DFT results

| formula | symmetry | case | method | remark | result | lab value |
|---|---|---|---|---|---|---|
| α-PbO2-type MnF2 | - | - | LDA+U | - | largest spin moment on one atom 4.658 μB | MnF2 (rutile, P42/mnm): ordered moment = 5 μB (for Mn) |
| GdKS2 | No. 166 | (11-20)-oriented surface, 6.1 Å film | r2SCAN | - | largest spin moment on one atom 6.771 μB | - |
| NiFeCs2C6N6 | No. 225 | - | LDA | - | largest spin moment on one atom 1.544 μB | - |
| MnHfAs2O8 | I-4m2 | - | PBEsol+U | not the ground state | largest spin moment on one atom 4.680 μB | - |
| ScCrS3 | R-3 | - | PBEsol | - | largest spin moment on one atom 2.676 μB | - |
| CsMnBr3 | P63/mmc | - | WC | not the ground state | largest spin moment on one atom 4.470 μB | ordered moment = 3.3 μB (for Mn, extrapolated to 0 K, by neutron scattering) |
| VNa3Br6 | No. 5 | (100)-oriented surface, 6.7 Å film | PBEsol | - | largest spin moment on one atom 1.828 μB; density of states within about 0.2 eV of the Fermi level 0.686 states/eV per atom; spin polarisation near the Fermi level 100 % | - |
| Ge5C | P-3m1 | neutral C interstitial, 36-atom cell | HSE06 | - | largest spin moment on one atom 0.003 μB | - |
| Ag2USr2S5 | No. 12 | - | r2SCAN | - | largest spin moment on one atom 2.088 μB | - |
| NiCa2Te4O10Cl2 | No. 2 | - | r2SCAN | - | largest spin moment on one atom 1.644 μB | - |
| delafossite CuLaO2 | - | point defect Se_Cu, 1 in 8 | r2SCAN | doubtful: the result may have an error that comes from the set-up or the analysis | largest spin moment on one atom 0.243 μB | - |
| Cu2Ag2TeO6 | - | (010)-oriented slab, about 9 Å thick (on the ordered crystal's own axes), with Co for the outermost Cu | r2SCAN | - | largest spin moment on one atom 2.589 μB | - |
| Co2PrSi2 | No. 139 | (100)-oriented surface, 5.8 Å film | PBEsol | - | largest spin moment on one atom 2.181 μB | - |
| CsRb2CrF6 | Fm-3m | - | PBEsol | - | largest spin moment on one atom 2.496 μB | - |
| cubic double perovskite NbAlSr2O6 | - | point defect Pd_Nb, 1 in 4 | r2SCAN | - | largest spin moment on one atom 0.122 μB | - |
| WMnGa2O8 | No. 65 | (100)-oriented surface, 9.5 Å film | HSEsol | - | largest spin moment on one atom 3.538 μB | - |